[BLYP] chromium niobium sulfide CrNb₃S₆ (space group P6₃22, #182), (101̄0)-plane biaxial strain: +1.5%: calculated band-gap energy = 0.00 eV
[DFT (PBE)] tantalum molybdenum carbide TaMoC₂ (space group P3̄m1, #164): θD from the mean sound velocity = 610.6 K
[GFN1-xTB (tight binding)] AuAg5Cl6 (space group R3): CBM effective mass = 0.83 m_0
[DFT (PBE)] Li₄SrSe₂Br₂ (space group P4/mmm, #123): heat of formation = -1.49 eV per atom
[r2SCAN meta-GGA] CdZnSeTe (space group Pmm2, #25) (remark: without LO-TO splitting): highest Γ-point phonon frequency = 180 1/cm
[PBE0] Zr3N2O3 (space group Cmcm): calculated band-gap energy = 4.89 eV
[DFT-LDA] niobium molybdenum selenide NbMoSe₄ (space group P6̄m2, #187), (0001)-plane biaxial strain: -1.2% (remark: doubtful: the differences between the cells may be largely numerical noise or rounding): average DOS within approximately ±0.2 eV of the Fermi level = 0.482 states/eV per atom
[PBE0@PBE] ilmenite-type zinc metastannate: calculated band-gap energy = 4.16 eV [experiment: optical gap 3.7 eV (at an unstated temperature, by optical absorption)]